Calculated properties

indium gallium oxide In3GaO6 (No. 146), biaxially strained by +1.6% in the (10-10) plane, cell otherwise fixed
functional: GGA-PBEsol
calculated smallest direct gap: 1.182 eV

LiS4Br, atomically thin sheet
functional: HSE06 hybrid DFT
calculated band gap Eg: 0.00 eV

beta-PbO2 (No. 136), uniaxially strained by +0.8% along [110]
functional: GGA-PBE
strain-induced change in total energy: 0.487 meV per atom
axial stress under uniaxial loading (tensile positive): 1.371 GPa

MoW2GeSi5 (No. 8)
functional: GGA-PBE
cell volume per atom: 13.9 Å^3/atom

strontium tin titanium oxide SrSnTi2O6 (No. 38)
functional: MACE-MPA-0 (machine-learned potential)
ΔHf: -2.86 eV/atom

Zn3SSe2 (No. 119), uniaxially strained by -1% along [001]
functional: MACE-MPA-0 (machine-learned potential)
cell volume per atom: 22.5 Å^3/atom

niobium tungsten molybdenum sulfide NbW2MoS8 (No. 25)
functional: r2SCAN+D3(BJ)
cell volume per atom: 18.2 Å^3/atom

SnSi2 (C2/m), -1% uniaxial strain along [001]
functional: GGA-PBEsol
a: 17.79 angstrom
lattice parameter b: 4.007 angstrom
lattice constant c: 8.224 angstrom
mass density: 4.067 g/cm^3
average nearest-neighbour interatomic distance: 2.431 angstrom
minimum first-shell distance around Sn: 2.558 angstrom

tetragonal TaRu, ε_biax = +1% in the (110) plane
functional: revTPSS
cell volume per atom: 15.7 Å^3/atom
experimental value: unstrained TaRu (P4/mmm): volume = 15.37 Å³/atom (diffraction)

α-Al2O3 (No. 167)
functional: RPBE
GH: 146.6 GPa
VRH Young's modulus: 360.4 GPa
elastic stiffness constant C11: 431.2 GPa
elastic stiffness constant C12: 136.7 GPa
elastic stiffness constant C13: 102.2 GPa
experimental value: shear modulus = 162 GPa (α (corundum), ceramic, 99.9% pure), Young's modulus = 386 GPa (α (corundum), ceramic, 99.9% pure), C11 = 497 GPa (trigonal, single crystal, 298 K, adiabatic), C12 = 163 GPa (sapphire, single crystal), C13 = 117 GPa (rhombohedral, single crystal)

cesium palladium cobalt fluoride CsPdCoF5 (No. 74)
functional: r2SCAN meta-GGA
maximum site-projected spin moment: 2.760 Bohr magnetons

cubic CsPbBr3 (Pm-3m)
functional: DFT-LDA
orientationally averaged effective hole mass (harmonic average): 0.150 m₀
experimental value: CsPbBr3 (Pnma): hole mass = 0.26 m_e (angle-resolved photoelectron spectroscopy)

TaNb2AsO10 (No. 6)
functional: PET-OMat-S (machine-learned potential)
cell volume per atom: 16.5 Å^3/atom

Mg2Cd2SeTe3 (No. 38), uniaxially strained by +1% along [001]
functional: GGA-PBE
a: 4.549 angstrom
lattice parameter b: 9.109 angstrom
lattice constant c: 12.98 angstrom
mass density: 4.540 g/cm^3
average nearest-neighbour interatomic distance: 2.740 angstrom
minimum first-shell distance around Cd: 2.730 angstrom

wurtzite BP, ε_biax = +1% in the (0001) plane
functional: PBEsol+D3(BJ)
average high-frequency dielectric constant: 9.284
experimental value: unstrained BP (F-43m): electronic permittivity = 7.8 (300 K)

SrMgF4 (P4/nmm)
functional: PET-MAD-S 1.6 (machine-learned potential)
remark: without LO-TO splitting
maximum zone-center phonon frequency (no LO-TO splitting): 464 cm⁻¹